Calculated properties

SCAN gives HfTe2 in P-3m1 a density of states within about 0.2 eV of the Fermi level of 0.247 states/eV per atom and a mean Fermi velocity of 4.923 10⁵ m/s.
r2SCAN gives Ni$_2$PdIn$_3$ in #65 (+2% biaxial strain in the (001) plane) a lattice constant a of 5.521 Å, a lattice constant b of 9.402 Å, a lattice constant c of 4.324 Å, a density of 8.408 g/cm³, a mean distance to the nearest neighbour of 2.671 Å and a shortest distance from Pd to its first shell of neighbours of 2.726 Å.
r2SCAN+D3(BJ) predicts that cinnabar-type mercury selenide has a calculated smallest direct gap of 0.852 eV. Experimentally, HgSe (F-43m) has a band gap of 0.0 eV (zero-gap material).
rev-vdW-DF2 gives Co$_4$Al$_3$Fe in #123 a density of states within about 0.2 eV of the Fermi level of 0.398 states/eV per atom, a spin polarisation near the Fermi level of 48.44 % and a largest spin moment on one atom of 2.774 μB.
PBEsol gives TiNbCN in #8 a volume of 10.2 Å³/atom.
SevenNet-l3i5 (machine-learned potential) gives hafnium silicate (HfSiO$_4$) in #216 a volume of 23.4 Å³/atom. As measured, HfSiO4 (I41/amd) has a volume of 10.73 Å³/atom (diffraction).
SevenNet-l3i5 (machine-learned potential) predicts that SnGePbSiO$_8$ in #44 has a formation energy of -1.54 eV/atom.
PBE predicts that Mo$_2$Ni$_3$Si in #194 has a volume of 12.2 Å³/atom.
LDA predicts that Ge$_3$S$_2$Se in #139 has a lowest optical phonon at the zone centre (negative if imaginary) of -110.5 cm⁻¹.
SevenNet-0 (machine-learned potential) gives CrVCN in R3m a lowest optical phonon at the zone centre (negative if imaginary) of -189.7 cm⁻¹.
revPBE gives Pd2Ge in P63/mmc a density of states within about 0.2 eV of the Fermi level of 0.569 states/eV per atom.
MACE-MPA-0 (machine-learned potential) predicts that MnFePtNi$_5$ in #47 (remark: without LO-TO splitting) has a highest zone-center phonon frequency of 277 cm-1.